We ran r2SCAN on orthorhombic Ti3Fe2RuGe3 [Amm2] and found that its magnetization M is 0.0 μB per atom. We ran r²SCAN+U+rVV10 on orthorhombic RbMnWBr6 [Pmma] and found that its magnetization M is 0.9 μB per atom. When cubic HgBr2 (mercuric bromide) [Pa-3] is calculated with r²SCAN+rVV10, the magnetization M is 0.0 μB per atom. We ran r²SCAN+rVV10 on tetragonal Na12Cu3Se8 [I-4m2] and found that its magnetization M is 0.0 μB per atom. We ran PBE on AlSbO3 [P-31m] and found that its magnetization M is 0.0 μB per atom. When LiPdCl3 [R3c] is calculated with r²SCAN+rVV10, the magnetization M is 0.0 μB per atom. When Li2BaSi2 [I4/mmm] is calculated with PBE, the magnetization M is 0.0 μB per atom. We ran r2SCAN on orthorhombic Cs4PbO4 [Cmcm] and found that its magnetization M is 0.0 μB per atom. We ran HSE06 on monoclinic B2O2NH [P2_1] and found that its magnetization M is 0.0 μB per atom. When cubic K2AuI [Fm-3m] is calculated with r²SCAN+rVV10, the magnetization M is 0.0 μB per atom. We ran PBE on La2LuScO6 [P21/c] and found that its magnetization M is 0.0 μB per atom. We ran r2SCAN on monoclinic Mn4Ta2O9 [Cc] and found that its magnetization M is 0.0 μB per atom. When cubic Rb2ReBr6 [Fm-3m] is calculated with r²SCAN+rVV10, the magnetization M is 0.0 μB per atom. We ran r2SCAN on monoclinic NaRh2O3(OH) [P2_1/m] and found that its magnetization M is 0.0 μB per atom. When rhombohedral Ba2CuNbO6 [R-3m] is calculated with r2SCAN, the magnetization M is 0.2 μB per atom. When rhombohedral K3Au3Bi2 [R-3m] is calculated with r²SCAN+rVV10, the magnetization M is 0.0 μB per atom. We ran r²SCAN+rVV10 on trigonal As2Te [P-3m1] and found that its magnetization M is 0.0 μB per atom. When Ba2YPaO6 [Fm-3m] is calculated with r2SCAN, the magnetization M is 0.0 μB per atom. When KAgSe [I41/amd] is calculated with PBE, the magnetization M is 0.0 μB per atom. When tetragonal NbFe2P2 [I4/mmm] is calculated with PBEsol, the magnetization M is 0.0 μB per atom. We ran r2SCAN on hexagonal LaRh3Be2 [P6/mmm] and found that its magnetization M is 0.0 μB per atom. When cubic Rb2KTlF6 [Fm-3m] is calculated with r²SCAN0, the magnetization M is 0.0 μB per atom. We ran PBE on rhombohedral FeCl2 (ferrous chloride) [R-3] and found that its magnetization M is 0.4 μB per atom. Experiment gives FeCl2 (R-3m) a saturation moment per atom of 1.467 μB (single crystal, in a saturating field, 4.2 K, saturation magnetisation above the metamagnetic transition). We ran r2SCAN on cubic EuScIr4 [F-43m] and found that its magnetization M is 1.1 μB per atom. We ran r²SCAN+rVV10 on hexagonal PbTaO4 [P6_3/mmc] and found that its magnetization M is 0.0 μB per atom. We ran HSEsol on orthorhombic Cs2PbF6 [Amm2] and found that its magnetization M is 0.0 μB per atom. When tetragonal CsLi3Zn2Se4 [I-4m2] is calculated with r2SCAN, the magnetization M is 0.0 μB per atom. We ran r2SCAN on LiOsO4 [C2/m] and found that its magnetization M is 0.0 μB per atom. We ran r2SCAN on MgCr3HfN5 [P-1] and found that its magnetization M is 0.0 μB per atom. We ran r²SCAN+rVV10 on rhombohedral TlSbS2 (thallium antimony sulfide) [R-3m] and found that its magnetization M is 0.0 μB per atom. We ran r²SCAN+U on triclinic Li11Co7Mn2O20 [P-1] and found that its magnetization M is 0.0 μB per atom. When La2NBr3 [Ibam] is calculated with PBE, the magnetization M is 0.0 μB per atom.